Calculated properties

Within r2SCAN meta-GGA, InGaNAs (P3m1) is found to have a density of states N(E) averaged over approximately E_F ± 0.4 eV of 0.256 states/eV per atom.
Within PET-MAD-S 1.6 (machine-learned potential), PbFCl-type BaFBr is found to have a volume of 25.5 A^3/atom. In experiments on it, the volume is 25.20 Å³/atom (diffraction).
Ga2O3 (Cmc21) was studied in DFT (PBEsol), where its ρ equals 4.325 g cm⁻³, its avg. NN distance r_NN equals 1.805 Å, its unit-cell edge length a equals 9.963 Å, its b lattice parameter equals 5.686 Å, its unit cell dimension c equals 5.082 Å and its Ga–neighbour distance averaged over the 4 closest atoms equals 1.848 Å. Measurements on Ga2O3 (corundum, R-3c) find a density of 6.44 g/cm³ (calculated from unit cell).
Within MACE-MPA-0 (machine-learned potential), Cd₂Mn₂AsPI₂ (P3m1) (2/2 superlattice) is found to have a volume of 25.8 A^3/atom.
ordered Hf₀.₅Ti₀.₅SeTe₀.₅S₀.₅ (P3m1) (1/1 superlattice) was studied in r2SCAN+D3(BJ), where its formation energy per atom equals -1.40 eV per atom.
Within r2SCAN meta-GGA, TiWV2O8 (P2) (2 + 2 superlattice) is found to have a magnetic moment per atom of 0.33 Bohr magnetons per atom.
Within DFT (PBEsol), ordered Sr₀.₅Ca₀.₅FeO₂ (P4/mmm) (1/1 superlattice) is found to have a density of states N(E) averaged over approximately E_F ± 0.4 eV of 0.448 states/eV per atom, a spin polarization near the Fermi level of -57.40 % and a maximum site-projected spin moment of 2.677 μ_B.
Within r2SCAN+D3(BJ), SrH₂ (Fm-3m) is found to have a bulk modulus K of 38 GPa. As measured, SrH2 (P63/mmc) has a bulk modulus of 42.4 GPa (extrapolated to zero pressure from above about 7 GPa, at room temperature, by x-ray diffraction under compression, on a powder).
AgAlSeS (I212121) (1 + 1 superlattice) was studied in PET-OMAD-S (machine-learned potential), where its volume equals 22.3 A^3/atom.
TaCsS₃ (P6₃mc) was studied in r2SCAN meta-GGA, where its theoretical E_g equals 0.68 eV.
Within DFT (PBEsol), CoNi₃Fe₃Mn (Pmm2) (2/2 superlattice) is found to have a formation energy per atom of 0.08 eV per atom.
Ga₃Al₃P₂As₄ (P-4m2) (1/1 superlattice) was studied in DFT (PBE) (remark: doubtful), where its m_e* equals 0.16 m0.
Within PET-OMat-S+D3(BJ) (machine-learned potential), a 2D sheet of BiSbSe₂Te (parallel bilayer, Se-on-Te stacking) is found to have an interlayer binding energy of the bilayer of 0.358 J m⁻².
Within LAK, Y2AlN3 (Immm) is found to have a theoretical E_g of 1.34 eV.
Within r2SCAN+D4, Li (Fm-3m) is found to have a density of states N(E) averaged over approximately E_F ± 0.4 eV of 0.440 states/eV per atom, an isotropically averaged Drude plasma energy of 6.941 eV and a ρ_0λ averaged over transport directions of 9.338 10⁻¹⁶ Ω m². When Li (Im-3m) is measured, the plasma energy is 6.4 eV (by fitting optical data).
Mg₃SbAs (P2/c) (2/2 superlattice) was studied in DFT (PBEsol), where its m_e* equals 0.22 m0.
A sheet of BN was studied in rev-vdW-DF2, where its CBM depth below vacuum equals 1.68 eV.
Within rev-vdW-DF2, a sheet of CdCl2 is found to have a formation energy per atom of -1.18 eV per atom.
A 2D sheet of B₂S₂Te (bilayer, one layer rotated by 180°, S directly above S) was studied in PBE+D3(BJ), where its unit-cell edge length a equals 3.097 Å, its avg. NN distance r_NN equals 2.044 Å, its z_max − z_min of the atomic positions equals 16.51 Å and its spacing d between monolayer centers in the bilayer equals 10.02 Å.
Within r2SCAN meta-GGA, MoVTe2Se2 (P3m1) is found to have a density of states N(E) averaged over approximately E_F ± 0.4 eV of 0.225 states/eV per atom, a spin polarization near the Fermi level of 5.47 % and a maximum site-projected spin moment of 1.141 μ_B.
HfZnO₃ (R-3c) was studied in DFT (PBE), where its volume equals 11.9 A^3/atom.
ordered TaZrSi₁.₅Ge₀.₅ (Pm) was studied in LDA+SOC, where its density of states N(E) averaged over approximately E_F ± 0.4 eV equals 0.473 states/eV per atom.
NbMoSe4 (P-6m2) was studied in PBE+D3(BJ), where its formation energy per atom equals -0.76 eV per atom.
Within PBE+D3(BJ), a 2D sheet of CoO₂ (double layer, interlayer rotation 180°, O at the Co top site) is found to have a work function of 7.68 eV.